MACE-MPA-0 (machine-learned potential) gives HfTi₄Mn intermetallic in C2/m, No. 12 (-1.2% (001) biaxial strain) a V/N of 16 A^3/atom.

WC gives Co₂AgAl intermetallic in Fmmm, No. 69 a magnetic moment of 0.6 μ_B/atom.

r2SCAN+D3(BJ) predicts that ordered Ba₀.₅Ca₀.₅N₂ in C2, No. 5 has a calculated bandgap energy of 0.0 eV.

optB88-vdW predicts that PbHfO3 in R-3 has a V/N of 16 A^3/atom. In the lab, PbHfO3 (Pbam) shows a volume of 14.12 Å³/atom (diffraction).